r2SCAN predicts that Ga3 P2 Si5 in Pmm2 has a formation enthalpy of -0.2 eV per atom.
r2SCAN predicts that Al1 Br2 Cl1 O6 in P1 has a formation enthalpy of -0.5 eV per atom.
r2SCAN predicts that Be1 Tc2 in I4/mcm has a formation enthalpy of -0.3 eV per atom.
r²SCAN+rVV10 gives Al2 Si2 Y1 in P3̄m1 a formation enthalpy of -0.4 eV per atom.
r2SCAN predicts that As1 Li1 Mo1 Si1 in P4/nmm has a formation enthalpy of -0.4 eV per atom.
r2SCAN gives B2 Ba1 Rh2 in I4/mmm a formation enthalpy of -0.6 eV per atom.
In experiments on ScS (Fm-3m), the formation enthalpy is -413 kJ/mol (powder, 298 K, mass-loss Knudsen effusion). r2SCAN gives ScS in P63/mmc a formation enthalpy of -2.1 eV per atom.
When Br3 Zr1 (P63/mcm) is measured, the formation enthalpy is -636 kJ/mol (hexagonal, 298 K). r²SCAN+D4 gives Br3 Zr1 in P6₃/mcm a formation enthalpy of -1.6 eV per atom.
r2SCAN gives Ag1 Hg1 I4 Li1 in P222 a formation enthalpy of -0.6 eV per atom.
LDA predicts that Ca3Ru(CN)4 in P-1 has a formation enthalpy of -0.6 eV per atom.
r²SCAN+rVV10 predicts that N1 Nb1 S1 in Pmmn has a formation enthalpy of -1.1 eV per atom.
r2SCAN gives As1 Sn1 Tl1 in P3m1 a formation enthalpy of -0.1 eV per atom.
r2SCAN predicts that LiCa2OsH6 in Fm-3m has a formation enthalpy of -0.5 eV per atom.
r²SCAN+rVV10 gives Ca3 F4 Sn1 in P4/mmm a formation enthalpy of -3.4 eV per atom.
HSE06+D3 gives cubic KZnF₃ a formation enthalpy of -2.8 eV per atom.
r2SCAN predicts that half-Heusler ScNiBi in F4̄3m has a formation enthalpy of -0.7 eV per atom.
optB86b-vdW gives F2 I2 K2 Zn1 in I4/mmm a formation enthalpy of -1.9 eV per atom.
r2SCAN predicts that Cd1 Hf1 O3 in R3c has a formation enthalpy of -2.8 eV per atom.
r²SCAN+rVV10 gives Br4 Li7 N1 in Immm a formation enthalpy of -1.3 eV per atom.
r²SCAN+rVV10 gives Fe1 P1 Sr1 in P4/nmm a formation enthalpy of -0.7 eV per atom.
r2SCAN gives RbZn2ScS4 in P-3m1 a formation enthalpy of -1.5 eV per atom.
r2SCAN predicts that As1 Ir2 Mg2 Sb1 in P4̄m2 has a formation enthalpy of -0.4 eV per atom.
Experiment gives O6 Th1 Ti2 (C2/m) a formation enthalpy of -3097 kJ/mol (298 K, oxide melt drop solution calorimetry). r2SCAN predicts that O6 Th1 Ti2 in C2/m has a formation enthalpy of -3.6 eV per atom.
r2SCAN predicts that Au3 Fe1 in P4/mmm has a formation enthalpy of 0.1 eV per atom.